When Zr3CN in R-3, rhombohedral is calculated with DFT-LDA, the theoretical E_gap is 0.0 eV.

We ran GGA-PBE on MgZnSnSiO6 in R3 (2 + 2 superlattice) and found that its theoretical E_gap is 2.6 eV.

We ran HSE on half-Heusler TiPtGe and found that its theoretical E_gap is 1.7 eV.

We ran PW91 on Mo2NiAg in Pmm2, orthorhombic and found that its theoretical E_gap is 0.0 eV.

We ran LDA+SOC on Ti2TaNbMo4 in P21/m (2 + 2 superlattice) and found that its theoretical E_gap is 0.0 eV.

We ran GGA-PBE on a 2D sheet of SnSeTe (two layers, parallel, Te over Te) and found that its theoretical E_gap is 0.0 eV.

When SrGaSi in Pmna (2 + 2 superlattice) is calculated with r²SCAN, the theoretical E_gap is 0.0 eV.

When a sheet of MoTe2 is calculated with HSE06@PBE, the theoretical E_gap is 1.6 eV.

When tetragonal BaTiO3 is calculated with GGA-PBEsol, the theoretical E_gap is 1.8 eV. Experiment gives it a band gap of 3.3 eV (perovskite, approximate).

We ran GGA-PBE on RbCaYTe3 in Cmcm, orthorhombic and found that its theoretical E_gap is 1.4 eV.

When ZrTiN2 in P4/mmm, tetragonal (3 + 3 superlattice) is calculated with vdW-DF-cx, the theoretical E_gap is 0.0 eV.

We ran r2SCAN+D4 on Tl2Ga2SSe3 in P3m1, trigonal and found that its theoretical E_gap is 0.3 eV.

When PbBr2 in P4_2/mnm, tetragonal is calculated with GGA-PBE, the theoretical E_gap is 2.6 eV. As measured, PbBr2 (Pnma) has a band gap of 4.1 eV (8 K, two-photon excitation spectroscopy).

We ran PBE+D3(BJ) on a 2D sheet of InS (two layers, parallel, S over a hollow) and found that its theoretical E_gap is 1.4 eV.

We ran PW91 on Cd4TeSSe2 in P2/m, monoclinic (2 + 2 superlattice) and found that its theoretical E_gap is 0.0 eV.

When a 2D sheet of InTe (two layers, turned 180°, Te over In) is calculated with optB86b-vdW, the theoretical E_gap is 0.9 eV.

When a 2D sheet of MoSe2 (two layers, turned 180°, Se over Mo) is calculated with r2SCAN+rVV10, the theoretical E_gap is 1.2 eV.

When TiSiO4 in Cmmm, orthorhombic is calculated with HSE03, the theoretical E_gap is 2.4 eV.

We ran r2SCAN+D3(BJ) on Sr2N in R-3m and found that its theoretical E_gap is 0.0 eV.

When PbZnO2 in P4mm, tetragonal is calculated with HSE06@PBE, the theoretical E_gap is 2.9 eV.

When KLaTi2O6 in Pmm2, orthorhombic is calculated with DFT-LDA, the theoretical E_gap is 1.8 eV.

We ran LAK on Li2Al2P2IBr in P3m1, trigonal (1 + 1 superlattice) and found that its theoretical E_gap is 0.0 eV.

When cubic SrTiO3 in Pm-3m is calculated with r²SCAN, the theoretical E_gap is 2.4 eV. When SrTiO3 (Pm-3m) is measured, the band gap is 3.25 eV (cubic perovskite).

When ZrVSiGe in Pmm2, orthorhombic is calculated with MS2, the theoretical E_gap is 0.0 eV.

When a 2D sheet of GeC (two layers, turned 180°, C over C) is calculated with HSE, the theoretical E_gap is 2.4 eV.

When a 2D sheet of ZrAsBr (two layers, parallel, As over Br) is calculated with HSE06@PBE, the theoretical E_gap is 1.8 eV.

When a sheet of BiSbSTe2 (two layers, parallel, Te over Te) is calculated with PBE+D3(BJ), the theoretical E_gap is 0.6 eV.

When MnCoRu2O6 in R3, rhombohedral (1 + 1 superlattice) is calculated with WC (remark: not the ground state), the theoretical E_gap is 0.0 eV.

When Sr2Ca2As2O in Cmm2, orthorhombic (2 + 2 superlattice) is calculated with r²SCAN, the theoretical E_gap is 1.6 eV.

When TiPdCdZn in Pmm2, orthorhombic is calculated with rSCAN, the theoretical E_gap is 0.0 eV.

When GaNiZn2Sb2 in P-4m2 (1 + 1 superlattice) is calculated with rSCAN, the theoretical E_gap is 0.0 eV.

We ran DFT-LDA on HCdOCl in P6_3mc, hexagonal and found that its theoretical E_gap is 2.3 eV.